First-principles data

Formula  Space group  measured  Method  Result
full-Heusler AlFeCo2  -  CoFe0.5Al0.5 (Pm-3m): ordered moment 2.68 μB (film, 10 nm, for Fe, 300 K, XMCD sum rules)  SCAN+rVV10  density of states N(E) averaged over approximately EF ± 0.4 eV 0.325 states/eV per atom; spin polarization near EF 23.60 %; maximum site-projected spin moment 2.868 Bohr magnetons
Y2NBi  P4/nmm  -  vdW-DF-cx  density of states N(E) averaged over approximately EF ± 0.4 eV 0.139 states/eV per atom